Computed values

(100)-oriented Pt₂GaSb surface (Pmn2₁, orthorhombic), 7.6 Å film; PBEsol; workfunction 4.66 eV
(112̄0)-oriented In₂CO surface (P3m1, trigonal), 5.5 Å film; PBE (remark: doubtful); workfunction 4.71 eV
(100)-oriented IrCoSi₂ surface (P2₁, monoclinic), 9.1 Å film; HSE06; workfunction 4.81 eV
CoNiAs2 (Pnnm), (001) surface, 7.2 Å film; LDA; workfunction 5.24 eV
BiSbTa₂Se₈, sheet; PBE; workfunction 5.51 eV
(110)-oriented L21 TiFe₂Sn surface, 8.4 Å film; LDA (remark: doubtful); workfunction 4.64 eV
(0001)-oriented Au₂Cu surface (P3̄m1, trigonal), 19.9 Å film; PBE; workfunction 4.85 eV
WAl5 (P6322), (10-10) surface, 12.6 Å film; r²SCAN; workfunction 4.16 eV
(112̄0)-oriented WC-type tantalum monocarbide surface, 10.7 Å film; PBE; workfunction 4.07 eV [observed: TaC (Fm-3m): work function 4.38 eV]
(100)-oriented TiTaSi₂ surface (Immm, orthorhombic), 3.6 Å film; PBE; workfunction 3.66 eV
LiMnAs (P4/nmm), (100) surface, 7.6 Å film; r²SCAN (remark: not the ground state; doubtful); workfunction 3.54 eV
(101)-oriented Cu₂Al₃ surface (I4/mmm, tetragonal), 8.2 Å film; LDA; workfunction 4.54 eV
Heusler TiCo2Mn (Fm-3m), (110) surface, 6.2 Å film; PW91; workfunction 4.53 eV
(001)-oriented RuCoAl₂ surface (P2₁, monoclinic), 4.7 Å film; PBE; workfunction 4.33 eV
(010)-oriented Pd₂Pt₄Ge₃ surface (Amm2, orthorhombic), 5.8 Å film; AM05; workfunction 4.89 eV
(100)-oriented BaPtSi₃ surface (I4mm, tetragonal), 6.6 Å film; PBEsol; workfunction 3.71 eV
zirconium monogermanide (ZrGe) (P6₃/mmc, hexagonal), (101̄0) surface, 6.6 Å film; PBE; workfunction 4.24 eV
magnesium tin nitride (MgSnN₂) (P6̄m2, hexagonal), (112̄0) surface, 5.6 Å film; PBE (remark: doubtful); workfunction 4.75 eV
(112̄0)-oriented TaCu surface (R3̄m, rhombohedral), 5.6 Å film; PBE; workfunction 3.67 eV
(001)-oriented rock-salt titanium mononitride surface, 10.5 Å film; PBE; workfunction 2.86 eV [observed: TiN (Fm-3m): work function 3.74 eV]
(112̄0)-oriented CrNbC₂ surface (P6̄m2, hexagonal), 5.8 Å film; r²SCAN (remark: doubtful); workfunction 3.79 eV
titanium (Ti) (P6/mmm, hexagonal), (101̄0) surface, 14.5 Å film; PBE; workfunction 3.49 eV [observed: Ti (P63/mmc): work function 4.3 eV (approximate value)]
(001)-oriented pyrite palladium diselenide surface, 6.1 Å film; RPBE; workfunction 4.82 eV [observed: PdSe2 (puckered pentagonal layered, Pbca): work function 4.88 eV (film, 20 layers, Kelvin probe force microscopy)]
MnFeSSe (Pmm2), sheet, 1 layer; vdW-DF-cx (remark: doubtful); workfunction 4.37 eV
(010)-oriented TaWSi₄ surface (Cmmm, orthorhombic), 8.0 Å film; r²SCAN; workfunction 4.33 eV
(110)-oriented WGeSi surface (I4mm, tetragonal), 11.5 Å film; rev-vdW-DF2; workfunction 4.62 eV
titanium disilicide (TiSi₂), (001) film, about 8 Å thick, with Ta for the outermost Ti; SCAN; workfunction 4.22 eV
(100)-oriented TaIrSi₂ surface (Pmn2₁, orthorhombic), 10.3 Å film; PBEsol; workfunction 4.57 eV
LaRu2P2 (I4/mmm), (101) surface, 3.8 Å film; LDA; workfunction 4.68 eV
GST-124 (GeSb₂Te₄) (R3̄m, rhombohedral), (101̄1) surface, 3.7 Å film; PBEsol; workfunction 4.89 eV
α-silver difluoride (Pbca, orthorhombic), sheet, 1 layer; PBE+D3; workfunction 7.13 eV
vanadium(III) oxide chloride (VOCl) (Pmmn, orthorhombic), sheet, 2 layers; rev-vdW-DF2; workfunction 5.37 eV